Q: What does EAM (force field) give for FeCoPd in P3m1?
A: The average volume per atom is 12.7 Å^3/atom.

Task: estimate the r2SCAN meta-GGA result for KCoF3 in P4/mmm (at 3 GPa).
Answer: density 4.050 g/cm3, mean nearest-neighbour distance 2.158 angstrom, shortest K nearest-neighbour distance 2.813 angstrom, maximum first-shell bond length around potassium 2.827 angstrom and volume strain εV -3.121 %
As measured, KCoF3 (cubic perovskite, Pm-3m) at ambient pressure has a density of 3.821 g/cm³ (298 K, X-ray density).

Q: What does PET-MAD-S 1.6 (machine-learned potential) give for NbBr5 in I4/m (remark: doubtful: it includes the strain energy of another functional's geometry)?
A: The formation energy from the elements is -1.07 eV atom⁻¹.
Experiment gives NbBr5 (phase not stated) a formation enthalpy of -133 kcal/mol (298 K).

Task: estimate the rev-vdW-DF2 result for MgSiPAs in R3m.
Answer: calculated E_gap 0.00 eV

Q: What does r²SCAN+rVV10 give for rock-salt scandium nitride?
A: The average volume per atom is 11.4 Å^3/atom.
As measured, it has a volume of 10.94 Å³/atom (diffraction).

Q: What does AM05 give for a sheet of MoSTe (+2% biaxial strain in its plane)?
A: The lowest optical phonon frequency at Γ (imaginary shown as negative) is 157.7 cm⁻¹.

Q: What does PET-OMat-S (machine-learned potential) give for Cu2CoAl in P3m1?
A: The average volume per atom is 12.3 Å^3/atom.

Q: What does r2SCAN meta-GGA give for ordered Sn₀.₅Ge₀.₅ in Fmmm ([100]–[010] shear strain: +2.4%)?
A: The mean nearest-neighbour distance is 2.699 angstrom, the shortest Ge nearest-neighbour distance is 2.578 angstrom and the maximum first-shell bond length around germanium is 2.820 angstrom.